Crystal & Symmetry & Functional & Result & measured \\
\hline
Fe$_2$Al$_2$Si$_3$ & No. 2 & r2SCAN & computed least direct gap 0.33 eV & - \\
FeF$_3$ & No. 51 & HSE06 & computed least direct gap 4.98 eV; density 3.17 g/cm³; energy above competing phases 8 meV/atom & FeF3 (hexagonal): density 3.52 g/cm³ \\
RuWO$_5$ & No. 14 & r2SCAN+rVV10 & computed least direct gap 0.09 eV & - \\
Cu$_{16}$Fe$_6$O$_{17}$ & No. 5 & HSE06 & computed least direct gap 2.09 eV; density 4.73 g/cm³; energy above competing phases 54 meV/atom & - \\
Ti$_2$RuO$_6$ & No. 136 & r2SCAN & computed least direct gap 0.59 eV & - \\
ZnAl$_2$Se$_4$ & No. 156 & HSE06 & computed least direct gap 0.97 eV & ZnAl2Se4 (I-4): band gap 3.52 eV (13 K, optical energy gap) \\
MgBe$_{12}$C$_5$N$_2$ & No. 166 & HSE06 & computed least direct gap 4.40 eV & - \\
Ca$_5$CAs$_2$ & No. 166 & r2SCAN & computed least direct gap 1.39 eV & - \\
ZnGa(CN2)N & P-421m & HSE06+D3 & computed least direct gap 3.41 eV; density 4.34 g/cm³ & - \\
Zn2MoSiN4 & R3m & r2SCAN & computed least direct gap 0.95 eV & - \\
AlF$_3$ & No. 182 & r2SCAN & computed least direct gap 9.18 eV & AlF3 (R-3c): band gap 11.0 eV (approximate value) \\
BeB$_{10}$CAs$_2$ & No. 8 & HSE06 & computed least direct gap 3.68 eV & - \\